Crystal  Symmetry  Case  experimental value  Theory  Remark  Result
rhombohedral Ga$_2$AlAs$_2$Sb$_5$  R3m, No. 160  -  -  r2SCAN+rVV10  -  average DOS within approximately ±0.2 eV of the Fermi level 0.131 states/eV per atom
Ba2CuO2F  R-3m  +2% biaxial strain in the (0001) plane  -  r2SCAN+D3(BJ)-ATM  -  energy difference ΔE with respect to the unstrained lattice 3.152 meV/atom; mean in-plane stress σ$_∥$ (positive = tensile) 1.124 GPa
tetragonal InAl$_3$P$_2$As$_2$  P$\bar{4}$m2, No. 115  -1% uniaxial strain along [110]  -  r2SCAN  -  energy difference ΔE with respect to the unstrained lattice 0.565 meV/atom; uniaxial tensile stress (negative in compression) -0.778 GPa
orthorhombic YZr$_3$N$_4$  Cmmm, No. 65  -  -  PBEsol  -  average volume per atom 12 Å3/atom
NbRu3  I4/mmm  -  -  RPA@r2SCAN  -  E$_f$ -0.1 eV per atom
cubic GaB$_3$N$_4$  P$\bar{4}$3m, No. 215  -  -  PET-OMAD-S (machine-learned potential)  -  VRH shear modulus G 227.8 GPa; E$_{Hill}$ 548.1 GPa; highest Γ-point phonon frequency of the simulation cell 1031 cm^-1; excess enthalpy over a mechanical mixture of F$\bar{4}$3m BN and F$\bar{4}$3m GaN 326.3 meV/atom; Poisson's ratio (Voigt–Reuss–Hill average) 0.203; calculated Vickers hardness (empirical relation) 34.40 GPa
monoclinic zirconia  C2/m, No. 12  -  ZrO2 (monoclinic, P21/c): smallest direct gap = 5.3 eV (electron energy loss spectroscopy)  HSE06  -  calculated minimum direct band gap 6.294 eV
rhombohedral cadmium metastannate  -  -1.5% uniaxial strain along [11-20]  -  MACE-MPA-0 (machine-learned potential)  -  average volume per atom 13 Å3/atom
tetragonal MoCu$_2$  I4/mmm, No. 139  -  -  optB88-vdW  -  min. optical phonon freq. at Γ (imag. as negative) 143.3 cm^-1
CsCdSb  P4/nmm  -  a = 4.888 Å (single crystal, 100 K, single-crystal X-ray diffraction)  r2SCAN  -  mass per unit volume 5.469 g/cm^3; mean distance to the closest neighbouring atom 3.262 Å; a-axis length 4.972 Å; c-axis lattice parameter 9.016 Å; ⟨d⟩ from the Sb site to its 4 NNs 2.990 Å
monoclinic aluminum vanadate  C2/m, No. 12  -  -  r2SCAN+rVV10  -  calculated E$_{gap}$ 2.7 eV
Sr4PBiO  I4mm  -  -  r2SCAN  -  min. optical phonon freq. at Γ (imag. as negative) 57.68 cm^-1; mean high-frequency relative permittivity 7.167; static refractive index n(0) averaged over directions 2.677
trigonal NaLiMgSe$_2$  P3m1, No. 156  -  -  r2SCAN  -  mass per unit volume 3.177 g/cm^3; mean distance to the closest neighbouring atom 2.629 Å; a-axis length 4.250 Å; c-axis lattice parameter 7.089 Å; mean first-shell distance ⟨R⟩ for the Se site 2.752 Å
SrMgS2O8  R-3  +1.5% biaxial strain in the (0001) plane  -  r2SCAN  -  energy difference ΔE with respect to the unstrained lattice 2.157 meV/atom; mean in-plane stress σ$_∥$ (positive = tensile) 1.924 GPa
BaMnP  P4/nmm  -  -  HSEsol  doubtful: it relaxed to a cell whose proportions differ from the given one's by over 8%  magnetic moment per atom 1.3 Bohr magnetons per atom
CaSiN2  I-42d  -  -  MS0  -  orientationally averaged effective hole mass (harmonic average) 1.333 m_0
Sr2AgCuO4  C2/m  -  -  PBEsol  without LO-TO splitting  highest phonon wavenumber at q = 0 (without LO–TO splitting) 591 cm^-1
AuAlS2  Pccm  -  -  HSE06+D3(BJ)  -  calculated E$_{gap}$ 2.1 eV
hexagonal KCdSb  P6$_3$/mmc, No. 194  -  -  r2SCAN  -  average volume per atom 35 Å3/atom
hexagonal NbRuSi  P$\bar{6}$m2, No. 187  -  -  rev-vdW-DF2  -  average volume per atom 15 Å3/atom
ZrVW2N2  Amm2  -  -  MACE-MPA-0 (machine-learned potential)  -  min. optical phonon freq. at Γ (imag. as negative) -75.93 cm^-1
cubic carbon  Fd$\bar{3}$m, No. 227  -1.5% uniaxial strain along [110], other dimensions held  -  r2SCAN  -  energy difference ΔE with respect to the unstrained lattice 5.120 meV/atom; uniaxial tensile stress (negative in compression) -18.95 GPa
B2 MnZn  -  on the lattice of MnAl  unstrained Mn0.50Zn0.50 (alloy, β1, CsCl type, Pm-3m): ordered moment = 3.4 μB (for Mn, canted, total Mn moment, neutron diffraction)  PBEsol  -  average DOS within approximately ±0.2 eV of the Fermi level 0.545 states/eV per atom; average Fermi velocity 2.960 10⁵ m/s; spin polarization near the Fermi level -60.96 %; maximum local spin moment 2.750 μ_B
TaRh2Al  I4/mmm  -  -  PBEsol  -  a-axis length 4.030 Å; c-axis lattice parameter 7.165 Å; mass per unit volume 11.81 g/cm^3; mean distance to the closest neighbouring atom 2.696 Å